- MgZn$_{5}$O$_{6}$ (P-3m1): PET-OMAD-S (machine-learned potential) average volume per atom 9.7 A^3/atom
- MoVN$_{2}$ (P-6m2), on the lattice of MoNbN2: DFT-PBE average nearest-neighbour interatomic distance 2.188 angstrom, average distance from the V site to its 6 nearest neighbors 2.183 angstrom
- HfSnTe2Se2 (C2), [100] axis strained uniaxially by -1.5%: DFT-PBE conduction-band effective mass 0.59 m_0
- InAuSb2 (R3m): PBE+D3(BJ) average volume per atom 32.2 A^3/atom
- Cs$_{2}$GeCl$_{3}$I$_{3}$ (R3m): DFT-PBEsol average volume per atom 36.6 A^3/atom
- GeSi$_{3}$O$_{8}$ (Cmmm), -1.5% biaxial strain in the (001) plane: DFT-PBE computed smallest direct gap 3.925 eV
- cuprite-type Ag$_{2}$O, +1.5% uniaxial strain along [110]: DFT-PBEsol (remark: without LO-TO splitting) highest phonon wavenumber at q = 0 (without LO–TO splitting) 571 cm⁻¹ [experiment: unstrained Ag2O (Pn-3m): highest zone-centre phonon = 540 cm⁻¹ (powder, 300 K, far-infrared absorption)]
- Lu$_{6}$Co$_{2}$Al (Immm): DFT-PBE magnetic moment per atom 0.00 Bohr magnetons per atom
- GeSi2C2 (R3m), at 1 GPa: rev-vdW-DF2 density of states within about 0.2 eV of the Fermi energy 0.223 states/eV per atom
- Ge2SnSiO8 (Immm): PBE0@PBE computed energy gap 4.57 eV
- Mg$_{2}$CrGaO$_{5}$ (P6$_{3}$/mmc): PBE+U formation enthalpy -2.61 eV atom⁻¹
- ZnNb$_{2}$Se$_{6}$ (P4$_{2}$/mnm), at 2 GPa: DFT-PBEsol density of states within about 0.4 eV of the Fermi energy 0.494 states/eV per atom
- MoNbS$_{4}$ (P-6m2), -1.2% biaxial strain in the (0001) plane: GFN1-xTB (tight binding) average volume per atom 16.7 A^3/atom
- NiClBr (R3m): DFT (LDA) magnetic moment per atom 0.67 Bohr magnetons per atom
- Li$_{2}$SrTaNbS$_{7}$ (Cmmm): DFT-PBEsol formation enthalpy -1.14 eV atom⁻¹
- hexagonal MnTe, -1% uniaxial strain along [1-100]: DFT-PBE mean lateral strain ε$_{lat}$ 0.279 %
- cubic Sb$_{2}$Pb$_{2}$O$_{7}$: AM05 (remark: doubtful: it includes the strain energy of another functional's geometry) formation enthalpy -1.23 eV atom⁻¹
- Be5Fe2Al4 (C2/m), +2.4% biaxial strain in the (001) plane: DFT-PBEsol density of states within about 0.4 eV of the Fermi energy 0.379 states/eV per atom
- Ca4GeN4 (P21/c), +1.5% biaxial strain in the (010) plane: DFT-r2SCAN distance from nitrogen to the furthest atom in its first coordination sphere 1.953 angstrom, ε$_{⊥}$ (normal to the (010) plane) -0.742 %
- half-Heusler YPtBi, +1.6% uniaxial strain along [001]: DFT-PBEsol lowest zone-centre optic mode frequency (negative when imaginary) 112.7 cm⁻¹
- alpha-TiNBr, -3% uniaxial strain along [001]: PBE+D3(BJ) average volume per atom 17.6 A^3/atom [experiment: unstrained TiNBr (Pmmn): volume = 18.26 Å³/atom (diffraction)]
- L12 TaIr$_{3}$ (Pm-3m): vdW-DF-cx K$_{0}$ 360 GPa
- Cd$_{2}$HgS$_{3}$ (P3m1): DFT-PBEsol average volume per atom 24.9 A^3/atom
- LaPtNiSi2 (I4mm): DFT-PBEsol density of states within about 0.2 eV of the Fermi energy 0.439 states/eV per atom